Calculations on the Fe-Pt compound Fe$_{7}$Pt in Cmmm with MACE-MPA-0 (machine-learned potential) yield a wavenumber of the lowest-lying optical phonon at the Brillouin zone centre (negative if imaginary) of 106.2 cm^-1. With PBE+D3(BJ), we obtain for calcium selenide (CaSe$_{2}$) in I4/mmm (remark: without LO-TO splitting) an ω$_{max}$(Γ) of 250 cm^-1. Calculations on SrPbZr2O6 in P4/mmm with DFT (r2SCAN) yield a mass density of 6.645 g/cm3, an average distance from each atom to its closest neighbor of 2.244 angstrom, an a of 4.152 angstrom and an average Zr-site bond length (6 nearest neighbors) of 2.077 angstrom. With MACE-MPA-0 (machine-learned potential), we obtain for the Ni-Al compound NiAl$_{5}$ in R-3c a wavenumber of the lowest-lying optical phonon at the Brillouin zone centre (negative if imaginary) of 42.77 cm^-1. With DFT (PBEsol), we obtain for lithium tantalum niobium oxide (Li$_{2}$TaNbO$_{6}$) in R3 (sheared by +3.38% between the [11-20] and [0001] axes) an E$_{strain}$ of 2.935 meV atom⁻¹ and a shear component of the stress tensor of 2.663 GPa. Calculations on hafnium tin oxide (HfSn$_{3}$O$_{8}$) in I-42m with DFT (r2SCAN) yield a direction-averaged hole mass m$_{h}$ (harmonic mean) of 1.594 m_0. Calculations on NbTi in Pm-3m with WC yield a calculated E$_{g}$ of 0.0 eV. With RPBE, we obtain for a sheet of PbSe (on the lattice of SnSe) an electron affinity χ of 3.4 eV. Calculations on calcium indium germanide (Ca$_{2}$InGe) in Fmmm with DFT (PBE) yield an enthalpy of formation of -0.5 eV/atom. With PET-OMAD-S+D3(BJ) (machine-learned potential), we obtain for ScBi$_{2}$SbTe$_{6}$ in R3m an atomic volume of 30 Å³ per atom. Calculations on In in I4/mmm with DFT (PBEsol) yield an atomic volume of 25 Å³ per atom. Measurements on it find a volume of 26.14 Å³/atom (diffraction). Calculations on ordered NiGe$_{0.25}$Si$_{0.75}$ in Pm (under uniaxial strain of -0.8% in the [001] direction) with DFT (PBE) yield an a of 5.209 angstrom, a cell parameter along the b axis of 3.429 angstrom, a length of lattice vector c of 5.627 angstrom, a mass density of 6.470 g/cm3, an average distance from each atom to its closest neighbor of 2.302 angstrom and a shortest bond length from Si to its first coordination sphere of 2.279 angstrom. With DFT (LDA), we obtain for TiGeC2 in P63mc (-0.8% biaxial strain in the (0001) plane) a calculated E$_{g}$ of 1.1 eV. With RPBE, we obtain for strontium zirconium tin oxide (Sr$_{2}$ZrSnO$_{6}$) in P4/mcc (remark: doubtful: it includes the strain energy of another functional's geometry) an enthalpy of formation of -2.7 eV/atom. Calculations on Bi$_{2}$SiO$_{5}$ (bismuth metasilicate) in Cmc2$_{1}$ with mBJ yield a calculated E$_{g}$ of 3.8 eV. With DFT (LDA), we obtain for ordered Hf$_{0.5}$Zr$_{0.5}$O$_{2}$ in P4/mmm a calculated E$_{g}$ of 3.3 eV. Calculations on HfMoCN in R3m with SCAN (remark: doubtful: it includes the strain energy of another functional's geometry) yield an enthalpy of formation of -0.9 eV/atom. Calculations on MnSe in P63/mmc (at 8 GPa) with revPBE (remark: not the ground state; doubtful) yield a wavenumber of the lowest-lying optical phonon at the Brillouin zone centre (negative if imaginary) of 150.2 cm^-1. With revPBE+D3(BJ), we obtain for Cu2ZnO4 in I41/amd an enthalpy of formation of -0.5 eV/atom. With r2SCAN+D3(BJ), we obtain for zirconium tin telluride (ZrSnTe$_{4}$) in P-3m1 (under biaxial strain of +1% in the (0001) plane) an atomic volume of 32 Å³ per atom. Calculations on tantalum tungsten carbide (Ta$_{2}$WC$_{3}$) in P-3m1 with DFT (PBEsol) yield a density of states within about 0.2 eV of the Fermi energy of 0.369 states/eV per atom. Calculations on hexagonal RbLi4La in P6/mmm, No. 191 (-1% uniaxial strain along [0001]) with DFT (PBEsol) yield an a of 5.231 angstrom, a length of lattice vector c of 8.768 angstrom, a mass density of 2.015 g/cm3, an average distance from each atom to its closest neighbor of 3.270 angstrom, a shortest bond length from La to its first coordination sphere of 3.393 angstrom and a longest La–neighbour distance in the first coordination sphere of 3.393 angstrom. With SevenNet-l3i5 (machine-learned potential), we obtain for Lu2Si2O7 in C2/m an incompressibility of 152 GPa. Calculations on ReMoS2Te2 in P3m1 (+2% biaxial strain in the (0001) plane, other dimensions held) with DFT (LDA) yield a density of states within about 0.2 eV of the Fermi energy of 0.478 states/eV per atom. Calculations on tantalum germanide (TaGe) in F-43m with rVV10 yield a density of states within about 0.2 eV of the Fermi energy of 0.868 states/eV per atom and an average band velocity magnitude at E$_{F}$ of 3.596 10⁵ m/s. With DFT (PBEsol), we obtain for HfTiO$_{2}$S$_{2}$ in Cmmm (under 8 GPa) an atomic volume of 14 Å³ per atom. Calculations on ordered LiCl$_{0.5}$I$_{0.5}$ in R-3m with DFT (LDA) yield a wavenumber of the lowest-lying optical phonon at the Brillouin zone centre (negative if imaginary) of 79.28 cm^-1 and an average electronic part of the relative permittivity of 3.931. Calculations on BaSrZrTiO$_{6}$ in Pmmm (under 2 GPa) with DFT (PBE) yield an a of 4.103 angstrom, a cell parameter along the b axis of 5.754 angstrom, a length of lattice vector c of 5.759 angstrom, a mass density of 5.619 g/cm3, an average distance from each atom to its closest neighbor of 2.176 angstrom and a shortest bond length from Ti to its first coordination sphere of 1.972 angstrom. With DFT (LDA), we obtain for ordered HgSe$_{0.5}$Te$_{0.5}$ in R3m an atomic volume of 31 Å³ per atom. With DFT (PBE), we obtain for FeS (iron(II) sulfide) in Pnma an atomic volume of 12 Å³ per atom. Experiment gives FeS (P-62c) a volume of 15.10 Å³/atom (diffraction). With DFT (PBEsol), we obtain for the Cu-Cd-Sn compound Cu$_{2}$CdSn in P-6m2 (under biaxial strain of -1.2% in the (11-20) plane) an atomic volume of 18 Å³ per atom. With DFT (PBEsol), we obtain for ordered AlP$_{0.5}$As$_{0.5}$ in P3m1 (sheared by +3.6% between the [1-100] and [0001] axes) a wavenumber of the lowest-lying optical phonon at the Brillouin zone centre (negative if imaginary) of 82.51 cm^-1 and an average electronic part of the relative permittivity of 8.985.